According to MACE-MPA-0 (machine-learned potential), tetragonal In$_3$GaSb$_4$ [No. 121] has a G$_{VRH}$ of 19.67 GPa, a Young's modulus (Voigt–Reuss–Hill average) of 51.23 GPa, a stiffness matrix element C11 of 58.72 GPa, a stiffness matrix element C12 of 35.23 GPa, a stiffness matrix element C13 of 35.56 GPa and a stiffness matrix element C33 of 58.15 GPa.
According to evGW0@PBEsol, tetragonal Cs$_2$ZnSiTe$_4$ [No. 121] has a computed band gap of 2.48 eV.
According to HSE, Ta3CrMo2 [P4/mmm] (remark: without LO-TO splitting) has a highest-frequency Γ mode without LO–TO splitting of 279 cm^-1.
At the r²SCAN+rVV10 level, BaNi2Si2N [I4/mmm] shows an atomic volume of 15.4 Å³/atom.
At the AM05 level, monoclinic Sn$_4$S$_2$SeTe [No. 12] shows a computed band gap of 0.00 eV.
According to GFN1-xTB (tight binding), 27R-SiC (uniaxial strain ∥ [0001]: -1%) has an atomic volume of 11.2 Å³/atom. Experiment gives unstrained SiC (27-layer polytype, R3m) a volume of 10.34 Å³/atom (diffraction).
According to DSH, orthorhombic Ra$_2$YSbO$_6$ [No. 71] (same cell size and shape as Ra$_2$YBiO$_6$) has a computed band gap of 6.22 eV.
According to PET-OMat-S (machine-learned potential), orthorhombic Sc$_2$AgCu [No. 63] has a lowest ω$_{opt}$(Γ) (< 0 if imaginary) of 32.81 cm^-1.
According to GGA-PBEsol, tetragonal NbAgGa$_2$ [No. 123] has a room-temperature resistivity of 10.3 μΩ·cm.
At the PET-OMat-S (machine-learned potential) level, rhombohedral NaGeAs [No. 160] shows a stiffness matrix element C44 of 12.74 GPa, a Poisson's ratio (Hill) of 0.246, a longitudinal sound velocity v$_l$ (polycrystalline) of 3.945 km/s, a transverse wave speed c$_T$ in a polycrystalline solid of 2.291 km/s and a θ$_D$ from elastic constants of 261.1 K.
At the LDA level, trigonal Rb$_2$AgRhH$_6$ [No. 164] (-4.5% (0001) biaxial strain, out-of-plane dimension fixed) shows a strain energy E$_s$ of 11.49 meV per atom and an average of the two in-plane principal stresses (tension taken as positive) of -2.943 GPa.
At the PBEsol+D3(BJ) level, tetragonal Cs$_2$Ca$_2$AsP [No. 99] shows an atomic volume of 32.7 Å³/atom.
At the MACE-MPA-0 (machine-learned potential) level, Zr4CoPd [P4/mmm] (on the lattice of Ti4CoPd) (remark: without LO-TO splitting) shows a highest-frequency Γ mode without LO–TO splitting of 281 cm^-1.
At the HSE level, tetragonal Ta$_2$CoRu$_5$ [No. 139] shows a N(E) within ~0.4 eV of E$_F$ of 0.804 states/eV per atom.
At the r²SCAN level, Zr2VB4 [Immm] (+1.2% biaxial strain in the (001) plane) shows a N(E) within ~0.2 eV of E$_F$ of 0.447 states/eV per atom, a strain energy E$_s$ of 3.889 meV per atom and an average of the two in-plane principal stresses (tension taken as positive) of 4.565 GPa.
At the PET-OMAD-S (machine-learned potential) level, NaGaO2 [R3m] shows an atomic volume of 10.5 Å³/atom. In experiments on NaGaO2 (Pna21), the volume is 13.12 Å³/atom (diffraction).